DFT results

Calculations on Ba$_2$PbO$_3$ (space group P-1, no. 2) with HSE06 yield a calculated bandgap of 2.92 eV.
Calculations on RbMoSbO$_6$ (space group Ima2, no. 46) with r2SCAN yield a calculated bandgap of 2.89 eV.
Calculations on epsilon-VO(PO4) (space group Cc) with DD-r²SCANH yield a calculated bandgap of 4.13 eV.
Calculations on RbHClF (space group R3m) with GW (G0W0 from r²SCAN) yield a calculated bandgap of 8.80 eV.
Calculations on LaZrO$_2$N (space group Pnma, no. 62) with G0W0 with spin-orbit coupling yield a calculated bandgap of 3.05 eV. In experiments on it, the band gap is 2.8 eV.
With an optimally tuned hybrid with spin-orbit coupling, we obtain for SnBrF (space group Pnma, no. 62) a calculated bandgap of 4.57 eV.
With r2SCAN, we obtain for LiScCu$_2$P$_2$ (space group P-3m1, no. 164) a calculated bandgap of 0.00 eV.
With HSE06, we obtain for LuBi3O4Cl4 (space group Amm2) a calculated bandgap of 3.85 eV.
With r²SCAN+rVV10, we obtain for Rb$_{10}$CdBr$_{12}$F$_{48}$ (space group P422, no. 89) a calculated bandgap of 3.30 eV.
Calculations on Mg$_2$AsI (space group R-3m, no. 166) with HSE06 yield a calculated bandgap of 2.74 eV.
With HSE06, we obtain for ThNF (space group R-3m) a calculated bandgap of 3.27 eV. Experimentally, ThNF (R-3m) has a band gap of 3.0 eV (approximate experimental value).
With G0W0 with spin-orbit coupling, we obtain for CsTl$_7$(TeO$_3$)$_4$ (space group Pc, no. 7) a calculated bandgap of 3.40 eV.
With DD-RSH-CAM with spin-orbit coupling, we obtain for CdAs$_2$ (space group I4$_1$22, no. 98) a calculated bandgap of 0.92 eV. When it is measured, the band gap is 1.0 eV (tetragonal).
Calculations on BiGaCs2H2 (space group #44) with G0W0 with spin-orbit coupling yield a calculated bandgap of 2.00 eV.
With r²SCAN+rVV10, we obtain for Tl$_3$SbS$_3$ (space group R3m, no. 160) a calculated bandgap of 1.59 eV. Measurements on it find a band gap of 1.78 eV (optical spectroscopy).
With DD-r²SCANH with spin-orbit coupling, we obtain for LaTaON$_2$ (space group Cc, no. 9) a calculated bandgap of 2.25 eV. Measurements on LaTaON2 (C2/m) find a band gap of 1.99 eV (powder, diffuse reflectance).